According to HSE06, MgH(BH4) in P21 has a calculated E_g (direct) of 6.01 eV.
According to HSE06, Ba2ZrSe4 in I4/mmm has a calculated E_g (direct) of 1.09 eV.
At the HSE06 level, hexagonal NaCaYF6 in P-6 shows a calculated E_g (direct) of 9.88 eV.
According to HSE06, orthorhombic CaY2O4 in Cmc21 has a calculated E_g (direct) of 4.86 eV.
At the r2SCAN level, orthorhombic LiSi2B in C2221 shows a calculated E_g (direct) of 0.90 eV.
At the HSE06 level, triclinic LiSi2BO6 in P1 shows a calculated E_g (direct) of 7.66 eV.
According to HSE06, monoclinic CaAlSiN3 in Pc has a calculated E_g (direct) of 4.96 eV. As measured, CaAlSiN3 (orthorhombic, Cmc21) has a band gap of 4.91 eV.
According to HSE06, monoclinic CrCl3 in C2/m has a calculated E_g (direct) of 3.94 eV. In experiments on it, the optical gap is 3.1 eV (monoclinic layered, optical transmission).
At the HSE06 level, triclinic HgSi2O4Cl2 in P-1 shows a calculated E_g (direct) of 4.24 eV.
At the HSE06 level, cubic PtAsP in P213 shows a calculated E_g (direct) of 1.79 eV.
At the HSE06 level, trigonal Mg(CN)2 in P-3m1 shows a calculated E_g (direct) of 5.50 eV.
At the HSEsol level, Cu2PdCl4 in C2 shows a calculated E_g (direct) of 1.47 eV, a crystal density of 3.93 g/cm^3 and a formation energy ΔE_cp relative to the most competing phases of 61 meV/atom.